Calculated properties

At the DFT-PBEsol level, MnAu2 (space group No. 139) shows a ΔEf of -0.06 eV per atom. According to r2SCAN+D3(BJ)-ATM, CsAuTeSe2 (space group C2/c) has an effective mass of electrons of 0.36 m_0. According to DFT-r2SCAN, LaZn4Pd (space group F-43m) has an electronic DOS in a window of about ±0.2 eV centered on the Fermi energy of 0.571 states/eV per atom, a polarization-averaged intraband plasma energy of 4.440 eV and an orientationally averaged ρλ figure of merit of 12.39 10⁻¹⁶ Ω m². According to DFT-PBEsol, TaRe2S5Se (space group No. 156) has a theoretical energy band gap of 0.00 eV. According to DFT-r2SCAN, In3GaAs4 (space group No. 38) has a density ρ of 5.201 g/cm³, an average nearest-neighbor distance of 2.556 Å, an a of 4.245 Å, a lattice parameter b of 10.48 Å, a unit-cell edge length c of 10.25 Å and a mean bond length at the In site for 4-fold coordination of 2.637 Å. According to DFT-PBEsol, SrB2C2 (space group No. 140) (remark: without LO-TO splitting) has a highest-frequency Γ mode without LO–TO splitting of 1258 1/cm. According to DFT-HSE06, Sn2CuIn (space group No. 123) has a lowest optical-branch frequency at the BZ center (negative for an imaginary mode) of -43.36 1/cm. According to DFT-r2SCAN, Sc6AlSnC2 (space group No. 225) has a bulk modulus of 107 GPa. At the DFT-r2SCAN level, 8H-SiC (space group P63mc) (+3% uniaxial strain along [1-100]) shows a strain-induced change in total energy of 13.90 meV/atom and a uniaxial tensile stress (negative in compression) of 14.22 GPa. At the DFT (LDA) level, Na3Ir3SeS5 (space group Cm) (remark: doubtful: it includes the strain energy of another functional's geometry) shows a ΔEf of -0.78 eV per atom. At the PET-OMat-S (machine-learned potential) level, Ba2Ag6AlGa3 (space group P-6m2) shows a volume per atom of 22.5 A^3/atom. At the MS1 level, Ru2Si (space group No. 225) (P = 12 GPa) shows an electronic DOS in a window of about ±0.2 eV centered on the Fermi energy of 1.018 states/eV per atom and a Fermi velocity averaged over the Fermi surface of 5.366 10⁵ m/s. According to DFT-r2SCAN, Ga3Al2As4Sb (space group R3m) (remark: doubtful: the gap is so narrow that the bands may be inverted) has an effective mass of electrons of 0.06 m_0. At the HISS level, NbAuAl (space group No. 187) shows an electronic DOS in a window of about ±0.2 eV centered on the Fermi energy of 0.436 states/eV per atom and a Fermi velocity averaged over the Fermi surface of 3.421 10⁵ m/s. At the DFT-r2SCAN level, Li2TlAs (space group No. 225) shows a density ρ of 6.483 g/cm³, an average nearest-neighbor distance of 2.900 Å, an a of 6.697 Å and a ⟨dNN⟩ (As site, 8-fold coordination) of 2.900 Å. According to DFT-HSE06, HfZr3Cu2 (space group No. 99) has an electronic DOS in a window of about ±0.2 eV centered on the Fermi energy of 0.457 states/eV per atom. According to DFT-PBEsol, Th2N2Se (space group No. 164) (uniaxial strain ε = +2% along [1-100]) has a static dielectric constant κ of 21.7. According to r2SCAN+rVV10, AgSn2Te3 (space group No. 71) (uniaxial ε_[010] = +3%, ε⊥ = 0) has an electronic DOS in a window of about ±0.2 eV centered on the Fermi energy of 0.387 states/eV per atom. According to DFT-PBEsol, Hf2ZrVN4 (space group No. 99) (remark: not the ground state) has a Debye temperature from elastic constants of 564.0 K. At the DFT (LDA) level, Mg3Zr (space group No. 123) shows a ΔEf of 0.01 eV per atom. According to DFT-PBEsol, Sr2NiO3 (space group No. 71) has a lowest optical-branch frequency at the BZ center (negative for an imaginary mode) of 124.2 1/cm. At the DFT-r2SCAN level, CsRbCd2P2 (space group No. 99) (+0.8% equibiaxial strain in (001)) shows a volume per atom of 29.3 A^3/atom. At the DFT-PBEsol level, trigonal BaSi2 (space group P-3m1) (+2.4% uniaxial strain along [0001]) shows a theoretical energy band gap of 0.00 eV. Measurements on unstrained BaSi2 (Pnma) find a band gap of 1.24 eV (diffuse reflectance). According to PBEsol+D3(BJ), Ba2MgH6 (space group Fm-3m) has a theoretical minimum direct band gap of 2.247 eV.